DFT results

Formula & Space group & System & Theory & Remark & Result & experimental value \\
\hline
intermetallic Ti$_2$CrWMn$_2$ & P4mm, No. 99 & 1 + 1 superlattice & optB86b-vdW & - & heat of formation -0.17 eV atom⁻¹ & - \\
Ru$_3$AsP & P$\bar{3}$m1, No. 164 & 2 + 2 superlattice & PBEsol & - & heat of formation -0.29 eV atom⁻¹ & - \\
ZrMnZn3Hg & R3m & - & PBEsol & - & D$_{calc}$ 9.526 g/cc; average nearest-neighbor distance 2.656 Å; unit-cell parameter a 5.018 Å; c lattice constant 13.02 Å; average distance between Hg and its 6 nearest neighbours 2.609 Å & - \\
barium antimonide (BaSb$_2$) & P2$_1$/m, No. 11 & - & HSE06 & doubtful: it includes the strain energy of another functional's geometry & heat of formation -0.84 eV atom⁻¹ & - \\
Rb$_2$K$_2$AgAuP$_2$ & C2, No. 5 & 1 + 1 superlattice & PBEsol & - & conduction-band effective mass 0.32 m₀ & - \\
HfZrTiAlN & Amm2, No. 38 & 1 + 1 superlattice & HSE06 & - & density of states within about 0.4 eV of the Fermi energy 0.387 states/eV per atom & - \\
Pt2Mg3Ag3 & R-3m & 2 + 2 superlattice & r2SCAN & - & reflectance (589 nm) 73.65 %; index of refraction n for 589 nm light 1.230; extinction coefficient k at 589 nm 3.701; index of refraction n for 193 nm light 1.036; extinction coefficient k at 193 nm 1.424 & - \\
LiCu3 & I4/mmm & - & r2SCAN & - & heat of formation 0.00 eV atom⁻¹ & - \\
ordered NbAs$_{0.5}$P$_{0.5}$ & Cm, No. 8 & - & PET-MAD-S 1.6 (machine-learned potential) & - & polycrystalline shear modulus in the Voigt-Reuss-Hill approximation 95.54 GPa; modulus of elasticity (Hill average) 239.4 GPa; Poisson's ratio (Voigt–Reuss–Hill average) 0.253; polycrystalline P-wave velocity 6.323 km/s; S-wave velocity of the polycrystalline material 3.636 km/s; θ$_D$ from elastic constants 469.8 K & - \\
intermetallic MgNbFe$_2$ & Fm$\bar{3}$m, No. 225 & - & mBEEF & - & density of states within about 0.4 eV of the Fermi energy 1.092 states/eV per atom; spin polarization P close to the Fermi level -42.13 %; largest atomic spin magnetic moment 0.378 Bohr magnetons & - \\
intermetallic TaNbCo & P4/mbm, No. 127 & 1 + 1 superlattice & HSE06 & - & density of states within about 0.4 eV of the Fermi energy 0.662 states/eV per atom & - \\
MnCdSe2 & P-6m2 & 2 + 2 superlattice & PBEsol & not the ground state & V/N 20.7 A^3/atom & - \\
ordered LaPdGa$_2$Si$_{0.5}$Ge$_{0.5}$ & Pmn2$_1$, No. 31 & 2 + 2 superlattice & vdW-DF-C09 & - & density of states within about 0.4 eV of the Fermi energy 0.295 states/eV per atom & - \\
tin zinc sulfide (SnZnS$_2$) & - & nanosheet & r2SCAN & doubtful: it includes the strain energy of another functional's geometry & heat of formation -0.55 eV atom⁻¹ & - \\
hafnium silver mercury nitride (Hf$_4$AgHgN$_2$) & P$\bar{3}$m1, No. 164 & 2 + 2 superlattice & r2SCAN & - & D$_{calc}$ 13.36 g/cc; average nearest-neighbor distance 2.429 Å; unit-cell parameter a 3.244 Å; c lattice constant 28.66 Å; average distance between Hg and its 12 nearest neighbours 3.136 Å; average distance between Ag and its 12 nearest neighbours 3.119 Å & - \\
AlB2-type TiB2 & P6/mmm & - & PBEsol & - & V/N 8.4 A^3/atom & volume 8.59 Å³/atom (diffraction) \\
intermetallic TiIrRh & P2/m, No. 10 & 1 + 1 superlattice & r²SCAN+SOC & doubtful: it includes the strain energy of another functional's geometry & heat of formation -0.77 eV atom⁻¹ & - \\
iron titanium silicide (Fe$_2$TiSi) & Fm$\bar{3}$m, No. 225 & - & HSE06 & - & heat of formation -0.32 eV atom⁻¹ & - \\
intermetallic Ti$_2$Ni & I4/mmm, No. 139 & - & LAK & doubtful: it includes the strain energy of another functional's geometry & heat of formation -0.22 eV atom⁻¹ & Ti2Ni (Fd-3m): formation enthalpy -75.9 kJ/mol (solution calorimetry in liquid Al) \\
ordered GaTe$_{0.25}$Se$_{0.25}$S$_{0.5}$ & P3m1, No. 156 & 1 + 1 superlattice & optPBE-vdW & doubtful: it includes the strain energy of another functional's geometry & heat of formation -0.55 eV atom⁻¹ & - \\
intermetallic Zn$_2$GaMg & C2/m, No. 12 & - & MACE-MPA-0 (machine-learned potential) & - & heat of formation -0.04 eV atom⁻¹ & - \\
intermetallic MnCo$_3$Al$_2$Ga$_2$ & P4/mmm, No. 123 & 4 + 4 superlattice & PET-OMat-S (machine-learned potential) & - & heat of formation -0.38 eV atom⁻¹ & - \\
InCrFCl$_2$ & P4/mmm, No. 123 & - & vdW-DF2 & doubtful: it includes the strain energy of another functional's geometry & heat of formation -1.71 eV atom⁻¹ & - \\
zirconium niobium carbide (ZrNbC) & P$\bar{3}$m1, No. 164 & 4 + 4 superlattice & HSE06 & doubtful: it includes the strain energy of another functional's geometry & heat of formation -0.67 eV atom⁻¹ & - \\